DFT results

PBEsol+DMFT run on MgCdCu2O4 (R3m) finished: calculated band-gap energy = 2.2 eV
r2SCAN+rVV10 run on Y2Mn2CoNiGe4 (C222) finished: DOS near E_F (about ±0.2 eV) = 0.408 states/eV per atom, spin polarization near E_F = 8.01 %, maximum atom-resolved spin moment = 3.553 μ_B
WC run on Zr2TiNbN4 (P3m1) finished: DOS near E_F (about ±0.2 eV) = 0.417 states/eV per atom
AM05 run on VSi2 (Fddd), under biaxial strain of -0.5% in the (100) plane finished: volume per atom = 12 Å^3/atom; vs experiment: unstrained VSi2 (P6422): volume 12.82 Å³/atom (diffraction)
MACE-MPA-0 (machine-learned potential) run on TiWCoCu (Pmmm), +2% uniaxial deformation along [001], cell otherwise fixed (remark: without LO-TO splitting) finished: top zone-centre optical mode = 242 cm⁻¹
r2SCAN meta-GGA run on Al2WO6 (P-31m) finished: hole conductivity effective mass (directional harmonic mean) = 0.820 m0
GGA-PBEsol run on Sc2In2GaN5 (R-3m) finished: conduction-band effective mass = 0.45 m0
r2SCAN meta-GGA run on MgGa2Te3Se (P1) (remark: doubtful) finished: conduction-band effective mass = 0.43 m0
PBEsol on HSE06 bands + spin-orbit coupling run on CuPt-ordered InAlP2 (R3m) (remark: doubtful) finished: c-axis μ_p at 300 K = 60.35 cm²/Vs
mBEEF run on NaPd2H (Fd-3m) finished: E_f = -0.2 eV/atom
r2SCAN meta-GGA run on CaB2O4 (Cccm) finished: total (electronic + ionic) dielectric constant = 8
r2SCAN meta-GGA run on AlB5P5As (Pm), -1% [010] uniaxial strain finished: unit-cell parameter a = 5.850 Å, unit-cell edge length b = 3.290 Å, c-axis length = 8.273 Å, crystal density = 3.242 g/cm³, average nearest-neighbour interatomic distance = 2.008 Å, shortest center-to-vertex distance in the P coordination polyhedron = 1.966 Å
DD-RSH-CAM run on Cs2MgH4 (I4/mmm) finished: calculated band-gap energy = 5.2 eV
r2SCAN meta-GGA run on Rb2LiYI6 (Fm-3m), constrained to the Cs2LiYI6 lattice finished: minimum optical phonon frequency ω_min at the Γ point (imaginary modes negative) = -26.53 cm⁻¹
PET-MAD-S 1.6 (machine-learned potential) run on Mg3Cd2HgTe6 (P3m1) finished: volume per atom = 35 Å^3/atom
r2SCAN meta-GGA run on Na2BeS2 (Ibam) finished: E_f = -1.3 eV/atom
WC run on YAuTe2 (R-3m) finished: volume per atom = 36 Å^3/atom
sX-LDA run on SnSiSSe3 (P3m1) finished: calculated band-gap energy = 0.6 eV
HSE06 hybrid DFT run on K2PdO3 (C2/m) finished: calculated band-gap energy = 2.2 eV
GGA-PBEsol run on MgZn3Hg2O6 (Pm) finished: compression modulus = 135 GPa
r2SCAN meta-GGA run on ordered ScTe0.5S0.5 (R3m) (remark: without LO-TO splitting) finished: top zone-centre optical mode = 331 cm⁻¹
optB88-vdW run on Sr2TeI2 (P-3m1) finished: minimum optical phonon frequency ω_min at the Γ point (imaginary modes negative) = 47.28 cm⁻¹
v2-sregTM run on MoRh (P4/mmm) finished: DOS near E_F (about ±0.2 eV) = 0.525 states/eV per atom, Fermi velocity averaged over the Fermi surface = 7.193 10⁵ m/s
PBEsol+SOC run on YPdP (P63/mmc) finished: calculated band-gap energy = 0.0 eV